ordered Ta0.5Nb0.5Co3 (P4/mmm), +2.4% [001] uniaxial strain | PW91 | DOS within ~0.2 eV of EF: 1.095 states/eV per atom
ordered Ta0.2Nb0.8N (Amm2), (010) biaxial strain, ε∥ = +2.4%, ε⊥ = 0 | PBEsol | DOS within ~0.2 eV of EF: 0.084 states/eV per atom | strain energy per atom: 30.51 meV atom⁻¹ | average in-plane stress (σxx + σyy)/2 (tensile > 0): 18.52 GPa
Ga4Hf (Im-3m) | PET-OMat-S (machine-learned potential) | G_Hill: 18.48 GPa | Young's modulus (Voigt–Reuss–Hill average): 49.10 GPa | C11: 53.18 GPa | C12: 44.92 GPa | C44: 43.77 GPa | frequency of the highest optical mode at Γ in the computed cell: 232.4 cm-1
LiFeSbO4 (Pnma) | PBEsol (remark: not the ground state) | formation energy from the elements: -1.36 eV per atom
N5Nb2Ti3 (Immm) | PBE | DOS within ~0.2 eV of EF: 0.458 states/eV per atom
ordered Hf0.5Zr0.5NbO4 (Cm) | MACE-MPA-0 (machine-learned potential) | min. optical phonon freq. at Γ (imag. as negative): 67.15 cm-1
SeTe2Zn3 (P3m1) | PET-OMAD-S (machine-learned potential) | G_Hill: 24.52 GPa | Young's modulus (Voigt–Reuss–Hill average): 63.72 GPa | C11: 91.92 GPa | C12: 36.31 GPa | C13: 30.75 GPa | C33: 97.21 GPa
wurtzite SZn, initial structure: wurtzite | GW (G0W0@LDA) | calculated lowest direct bandgap: 3.362 eV [measured: band gap = 3.91 eV (2H, 2 K, gap at Gamma)]
HfSe6Ti2, nanosheet, uniaxial ΔL/L0 = -1.2% along the in-plane direction orthogonal to a shortest lattice vector | PBE | strain energy per atom: 0.963 meV atom⁻¹ | σ2D (uniaxial, tensile positive): -0.734 N/m
Pb2ZrRuO6 (C2/m) | PBE | ρ_calc: 8.647 g/cm3 | average nearest-neighbor distance ⟨dNN⟩: 2.140 Å | unit-cell parameter a: 9.936 Å | b-axis lattice constant: 5.755 Å | c lattice constant: 5.791 Å | conventional unit-cell parameter β: 125.4 °
MoTaTe4, nanosheet, +3% in-plane biaxial strain | PBE | DOS within ~0.2 eV of EF: 0.735 states/eV per atom | strain energy per atom: 13.37 meV atom⁻¹ | average in-plane stress (tensile positive): 2.029 N/m
FeMn (Pm-3m), +3% uniaxial deformation along [111], cell otherwise fixed | MEAM (force field) | strain energy per atom: 9.201 meV atom⁻¹ | uniaxial normal stress (compression negative): 7.834 GPa
Fe3Li3Se4 (Cm) | PBEsol (remark: not the ground state) | ρ_calc: 4.475 g/cm3 | average nearest-neighbor distance ⟨dNN⟩: 2.461 Å | unit-cell parameter a: 10.00 Å | b-axis lattice constant: 9.417 Å | c lattice constant: 3.974 Å | conventional unit-cell parameter β: 91.78 °
Co8Mo2NiTa (Pmm2) | MACE-MPA-0 (machine-learned potential) | average volume per atom: 11.8 Å^3/atom
TiO2 (P42/mnm), on the lattice of GeO2 | GW (G0W0@PBE) | calculated energy gap: 3.37 eV [measured: unstrained TiO2 (rutile, P42/mnm): band gap = 3.0 eV (bulk)]
B8CoCr (C2/m) | PET-OMat-S (machine-learned potential) | average volume per atom: 7.4 Å^3/atom
hexagonal FeTe | PBE+rVV10L | total magnetic moment per atom: 0.75 μB/atom
CdGa2O6Sn (P-3m1) | r2SCAN+D3(BJ) | ρ_calc: 6.421 g/cm3 | average nearest-neighbor distance ⟨dNN⟩: 1.957 Å | unit-cell parameter a: 3.227 Å | c lattice constant: 13.38 Å | mean Ga-site bond distance (CN = 4): 1.902 Å
Cd3SeTe2 (P3m1), +1% [0001] uniaxial strain | PBEsol | average volume per atom: 32.4 Å^3/atom
BiIn2Sb (P4mm), external pressure of 6 GPa | LDA | calculated energy gap: 0.00 eV
SnTe, sheet, -0.75% uniaxial strain in its plane, at right angles to a shortest lattice vector | HSE06@PBE (remark: doubtful: the k-points may have missed a band edge, or a crossing of bands) | VBM depth below vacuum: 3.98 eV
Mo2Se3Te (P3m1), +1.6% biaxial strain in the (0001) plane | GLLB-SC | calculated energy gap: 0.73 eV [measured: Mo2Se3Te (alloy, P63/mmc): optical gap = 1.42 eV (1 layer, photoluminescence peak)]
CuAl (Pm-3m) | r2SCAN (remark: doubtful: the cell is unstable against strain in DFT) | C11: 126.2 GPa | C12: 137.0 GPa | C44: 62.57 GPa
NbPBr (P3m1) | PBE+D3(BJ) | formation energy from the elements: -0.52 eV per atom